Calculated properties

Compound; Symmetry; Case; Theory; Remark; Result; experiment
ordered Cd₀.₂Hg₀.₈Te; I4̄m2; -; Stillinger-Weber (force field); without LO-TO splitting; highest optical phonon frequency at Γ 193 1/cm; Cd0.2Hg0.8Te (alloy, F-43m): highest zone-centre phonon 153.7 cm⁻¹ (film, 30 K, far-infrared reflectivity)
FeB-type titanium monosilicide; Pnma; (001) surface, t_film = 9.9 Å; LDA; -; surface formation energy 2.9 J/m²; -
1T-PtSe2; P-3m1; sheet, 3 layers; rVV10; -; cleavage energy E_cl 0.6 J/m²; -
ordered Cd₀.₅Zn₀.₅S; R3m; (112̄0) surface, t_film = 7.9 Å; PBEsol; -; theoretical band gap 2.1 eV; -
InGaScAlO₆; R3; -; PBEsol; -; electron effective mass 0.35 m₀; -
SnSi₂Ge₃; Imm2; (010) surface, d_slab = 12.1 Å, hydrogen termination; r2SCAN; -; surface energy referenced to the bulk and molecular H₂ 0.241 J/m²; -
As2Sb2SeTe5; Pm; sheet, 1 layer; HSE06; doubtful; valence band maximum below the vacuum level 5.0 eV; -
LaGaSb2; C2221; -; r2SCAN; -; theoretical band gap 0.0 eV; -
Al₂InGa₃Sb₆; P31m; cadmium atom occupying a gallium lattice site, 1 of 9 replaced; PBEsol; doubtful; ΔE_sub 0.5 eV; -
niobium-tin; Pm3̄m; -; PBEsol; doubtful: the k-mesh, or the interpolation on it, may be too coarse; N(E) within ~0.2 eV of E_F 0.996 states/eV per atom; -
Cd₃Hg₃S₂Se₄; P3m1; antimony atom occupying a selenium lattice site (site 2 of 4), Sb doping level: 25%; HSE06; doubtful; "total spin magnetic moment of the cell 0.001 μB; highest spin magnetic moment among all atomic sites 0.001 μB"; -
FeOF; Pmn21; neutral O vacancy, 24-atom cell; PBEsol; -; "total spin magnetic moment of the cell 0.084 μB; highest spin magnetic moment among all atomic sites 3.249 μB"; -
beta-gallium oxide; C2/m; (100) surface, t_film = 6.1 Å; PBE0@PBE; -; electron affinity (EA) 4.3 eV; electron affinity 4 eV (single crystal, (100) face, photoemission spectroscopy)
In5P2AsSb2; Cm; neutral Sb vacancy (site 1 of 2), 30-atom cell, from the pure elements; r2SCAN; doubtful; formation enthalpy 2.0 eV; -
Ga₂AlAs₃; Imm2; (100) surface, t_film = 8.1 Å; PET-OMat-S (machine-learned potential); -; surface formation energy 0.6 J/m²; -
ceria (CeO₂); -; -; r2SCAN; -; E_f -3.8 eV per atom; formation enthalpy -1089.4 kJ/mol, or -3.7636 eV/atom (298 K)